Crystal; Symmetry; Case; Theory; Remark; Result; measured
Hg2Cd2ZnTe5; C2; -; r2SCAN+rVV10; -; "volumetric mass density 6.64 g/cc; E_compound − E_competing phases 5 meV atom⁻¹; energy of cohesion 2.19 eV/atom"; -
kesterite Ag2ZnGeS4; I-4; -; strained cells' stresses (r2SCAN); -; longitudinal (P-wave) modulus fed into AMSET 90 GPa; -
Tl2MoF5; C2/c; (310) facet; r2SCAN+U; -; surface energy 0.23 J/m²; -
Föppl-structure lithium peroxide; -; temperature: 300; Boltzmann equation in PET-MAD, on a structure that the potential relaxed and DFT didn't; -; "proportion of lattice thermal conductivity due to interband phonon tunnelling at 300 K (Boltzmann transport, machine-learned interatomic potential) 6.68 %; relative contribution of four-phonon processes to the scattering of heat-carrying modes at 300 K, from the Boltzmann transport equation with a machine-learned potential 16.8 %; cutoff MFP giving half of the total lattice thermal conductivity at 300 K by the BTE with a machine-learned force field 6.8 nm; aa component of the lattice thermal conductivity tensor at 300 K (phonon Boltzmann equation, ML interatomic potential) 8.12 W/(m·K); MLIP-BTE κl ∥ b at 300 K 8.12 W/(m·K); κL,c(300 K) from MLIP + phonon BTE 6.38 W/(m·K)"; -
layered Li2MnO3; -; -; HSE06; -; theoretical band gap Eg 4.13 eV; band gap 2.17 eV (powder, diffuse reflectance)
Cs2MnTe2; Ibam; -; Meep, on r2SCAN with the gap of HSE06; -; "extinction ratio of the wire grid at 248 nm 22.2 dB; transmittance of the wire-grid polariser at a wavelength of 248 nm 50 %"; -
Ag2ICl2; Immm; -; HSE06+D3; -; "volumetric mass density 5.43 g/cc; E_compound − E_competing phases 115 meV atom⁻¹"; -
Ni5Al2Ge; Cmmm; -; r2SCAN; -; volume 11.4 Å³/atom; -
ε-tantalum nitride; P-62m; -; r2SCAN; -; "signed spin polarisation of the current (majority +, minority −) 0.00 %; lowest plasma frequency ωp along any direction 3.21 eV; free-carrier plasma frequency along the direction where it is highest 3.26 eV; product of bulk resistivity and electron mean free path 36.2 10⁻¹⁶ Ω m²; ρλ figure of merit along the optimum axis 34.8 10⁻¹⁶ Ω m²; resistivity scaling figure of merit ρ0 × λ (worst axis) 39.5 10⁻¹⁶ Ω m²"; -
InSbTe3; R3m; -; rev-vdW-DF2; -; volume 32.0 Å³/atom; -
Ge2SeS2; Cc; -; DD-RSH-CAM with spin-orbit coupling; -; theoretical energy by which the lowest direct gap exceeds the band gap with the DD-RSH-CAM functional 0.31 eV; -
Sr3GeO; Pnma; -; HSE06; -; theoretical minimum vertical gap between the valence and conduction bands 0.73 eV; -
Lu6FeBi2; P-62m; -; r2SCAN+rVV10, from the optical spectrum; -; plasma frequency ωp of the free electrons 1.94 eV; -
LuCuO3; Pnma; -; strained cells' levels (r2SCAN, without spin-orbit coupling); -; deformation potential constant E1 for electrons 1.5 eV; -
ScTi3N4; Cmmm; -; isotropic Eliashberg theory in PBEsol; -; isotropic Eliashberg Tc 4.8 K; -
TaNi5Zn2; P4/mmm; -; r2SCAN; -; "volumetric mass density 10.63 g/cc; E_compound − E_competing phases 30 meV atom⁻¹; energy of cohesion 4.55 eV/atom; Fermi-level density of states 0.72 per eV per atom"; -
Li3Cd8; R-3m; -; r2SCAN+rVV10; -; "width of the spectral range with hyperbolic behavior 0.00 eV; C*ab 4; color coordinate L* 88; a* value -2; color coordinate b* -3; lowest plasma energy ħω_p over all polarisations 7.02 eV"; -
pyrochlore Nd2Pt2O7; -; temperature: 300; Boltzmann equation in PET-OMat, on a structure that the potential relaxed and DFT didn't; -; "orientationally averaged κph at T = 300 K from the BTE with MLIP force constants 9.68 W/(m·K); largest principal value of the lattice thermal conductivity tensor at 300 K (machine learning interatomic potential, phonon BTE) 9.68 W/(m·K); lattice thermal conductivity along the least conductive direction at 300 K (BTE, machine-learned potential) 9.68 W/(m·K); lattice thermal conductivity anisotropy ratio κ_max/κ_min at 300 K (BTE, machine-learned potential) 1.00; isotropic average of κl at 300 K in the absence of isotopic disorder (MLFF-based Boltzmann transport calculation) 9.88 W/(m·K); mode-averaged relative phonon linewidth ⟨Γ/ω⟩ (MLFF + BTE, 300 K) 1.46 %"; -
Cu2ZnSnS4; I-42m; -; ensemble Monte Carlo (on r2SCAN's valleys corrected by HSE06); -; "percentage fall in electron velocity from its maximum on doubling the field 20 %; electron peak velocity v_peak 1.47 10⁷ cm/s; field strength at which the electron drift velocity rises to 90% of its maximum 17 kV/cm; longitudinal electron mobility (∥ E, Monte Carlo) 1400 cm²/Vs; field strength at which the electron drift velocity vd peaks 25 kV/cm; mean electron energy ⟨E⟩ (F = 100 kV/cm) 0.424 eV"; -
potassium arsenide; P63/mmc; -; HSE06+D3; -; "theoretical minimum vertical gap between the valence and conduction bands 0.92 eV; volumetric mass density 2.33 g/cc; E_compound − E_competing phases -91 meV atom⁻¹"; density 2.14 g/cm³
LiHfAu4; C2/m; (11-2) facet; r2SCAN; -; workfunction 4.38 eV; -
In6ReO12; R-3; -; r2SCAN; -; total magnetic moment per atom 0.00 μ_B/atom; -
CrSi2-type tantalum digermanide; -; -; r2SCAN; -; line resistivity at 8 nm linewidth and 300 K (square cross-section, r2SCAN) 54.5 uOhm cm; -
K2BeSe2; Ibam; -; DD-r2SCANH with spin-orbit coupling; -; lowest direct band-to-band transition energy minus band gap in DD-r2SCANH 0.09 eV; -
CaZnSn2As4; I-4; -; r2SCAN+rVV10; -; "modulus of rigidity 14 GPa; E 39 GPa"; -
rhombohedral bismuth telluride; R-3m; -; r2SCAN; -; total magnetic moment per atom 0.00 μ_B/atom; -
Sr3Ag4Sn4; Immm; -; r2SCAN; -; total magnetic moment per atom 0.00 μ_B/atom; -
La2Ni4CuSb3; P-4m2; (112) facet, treated as non-magnetic; r2SCAN; -; surface energy 1.09 J/m²; -
Fe7C3; P63mc; -; r2SCAN; -; bulk modulus 246 GPa; bulk modulus 201 GPa (hexagonal, ferromagnetic, 300 K, powder XRD in diamond-anvil cell and multi-anvil press)
Ba2Nb2O7; P-1; gap: G0W0, wavelength: 800, thickness: 500; G₀W₀@r2SCAN; -; theoretical target G0W0 bandgap for the scissors-shifted spectrum 6.93 eV; -
Hf6O; R-3; -; the Boltzmann equation for a metal (r2SCAN, scaled by Ziman's formula, with PBEsol's spin-orbit correction); -; phonon contribution to the electrical resistivity at 77 K (Ziman formula) 11.55 uOhm cm; -
ScPb; P4/mmm; -; r2SCAN; the magnetic order is undecided; "maximum local magnetic moment 0.53 μ_B; Js 0.17 T; magnitude of the spin polarization at the Fermi level 19 %; magnetic energy difference ΔE = E_other − EFM (lowest-energy other order) 0.0 meV per magnetic atom"; -